Computed values

Cu5GePt2 in #55
functional: r2SCAN meta-GGA
net magnetization: 0.00 Bohr magnetons per atom

Sc3AlN in Pm-3m
functional: r2SCAN meta-GGA
lowest antisite pair formation energy: 4.80 eV

FeRe3 (102) in #139
functional: r2SCAN meta-GGA
surface formation energy: 3.19 J m-2

gallium oxide (Ga2O3) in #9
functional: r2SCAN+rVV10
bulk modulus K: 53 GPa
observed: Ga2O3 (C2/m): bulk modulus 182.6 GPa (single crystal, resonant ultrasound spectroscopy)

Ir2LaP in #63
functional: r2SCAN meta-GGA
bulk modulus K: 180 GPa

BaInNbO6Sr in #216
functional: HSE06 hybrid DFT
formation energy from the elements: -2.67 eV per atom

GeO6TeTl2 in #146
functional: r2SCAN+rVV10
net magnetization: 0.00 Bohr magnetons per atom

Al2PdTc (311) in #123
functional: r2SCAN meta-GGA
surface formation energy: 2.33 J m-2

Hf2MoTl in Fm-3m
functional: r2SCAN meta-GGA
net magnetization: 0.00 Bohr magnetons per atom

Sc8Te in I4/mmm
functional: r2SCAN+rVV10
γ (most stable face and termination): 0.85 J m-2
WF of the most easily formed facet in its most stable termination: 3.14 eV

CoNiSi4 in P4/mmm
functional: DFT-LDA
mean atomic volume: 12.4 Å³ per atom

BGeNi4 in #15
functional: r2SCAN meta-GGA
net magnetization: 0.00 Bohr magnetons per atom

Ge2Ni3Rh (102) in #26, spin-unpolarized
functional: r2SCAN meta-GGA
surface formation energy: 1.60 J m-2

As23Cd12Cr in #1
functional: r2SCAN+rVV10
net magnetization: 0.00 Bohr magnetons per atom

Na3InO3 in P21/c
functional: HSE06 hybrid DFT
calculated bandgap energy: 3.12 eV

C4CaCr4 in #87
functional: revTPSS
mean atomic volume: 10.6 Å³ per atom

BaSb2Sn in #129
functional: r2SCAN meta-GGA
formation energy from the elements: -0.46 eV per atom

PtTeY4 in #11, elements: metals
functional: r2SCAN meta-GGA
lowest antisite pair formation energy: 1.54 eV

ClTi3 in #63, spin-unpolarized
functional: r2SCAN meta-GGA
crystal density: 4.89 g/cc
E_coh per atom: 4.15 eV per atom
total density of states (TDOS) at EF: 0.822 per eV per atom

PbAu3O6 in R-3
functional: r2SCAN meta-GGA
remark: the magnetic order is undecided
highest magnetic moment on any atom: 0.12 Bohr magnetons
spontaneous magnetization: 0.08 T
E(lowest non-FM order) − E(FM): 4 meV per magnetic atom

Al4Am2CoGe2 (001) in #139
functional: r2SCAN meta-GGA
electron work function: 2.74 eV

HfO8Zr3 (001) in #1
functional: r2SCAN meta-GGA
surface formation energy: 1.59 J m-2

NiO8Te3Zn in #5
functional: r2SCAN+rVV10
crystal density: 5.76 g/cc
signed distance to the hull of all other phases (positive above): 1 meV/atom
E_coh per atom: 4.08 eV per atom

NiO6Si2Zn in #15
functional: r2SCAN+rVV10
crystal density: 4.35 g/cc
signed distance to the hull of all other phases (positive above): 10 meV/atom
E_coh per atom: 5.72 eV per atom

FeGe3Mn2 (010) in #65
functional: r2SCAN meta-GGA
surface formation energy: 1.43 J m-2

Bi2Sn3Te6 in R-3m
functional: r2SCAN meta-GGA
net magnetization: 0.00 Bohr magnetons per atom

CuDySe3Sr in #62
functional: HSE06 with spin-orbit coupling where it matters, averaged at 300 K, over all directions
remark: without spin-orbit coupling
average effective mass of holes with the HSE06 hybrid functional: 0.80 m_e

Li5NbO5 in #12, ion: O, by: vacancy, directions: 1
functional: a search for hops corrected in HSE06 (with a learned potential, which alone relaxed some or all structures)
remark: here with no correction for the supercell's size
activation energy for oxygen migration by the vacancy mechanism along the most favourable path, calculated with HSE06: 0.83 eV

CuSr in #194
functional: r2SCAN+rVV10
rigidity modulus: 11 GPa
E-modulus: 29 GPa

Al3CuMn2 in #65
functional: r2SCAN meta-GGA
remark: the magnetic order is undecided
net magnetization: 0.00 Bohr magnetons per atom

La2ZnGe3 in Imm2
functional: r2SCAN meta-GGA
average vacancy-set energy: 0.99 eV

Ir3Pt3Zr10 in #189
functional: r2SCAN meta-GGA
net magnetization: 0.00 Bohr magnetons per atom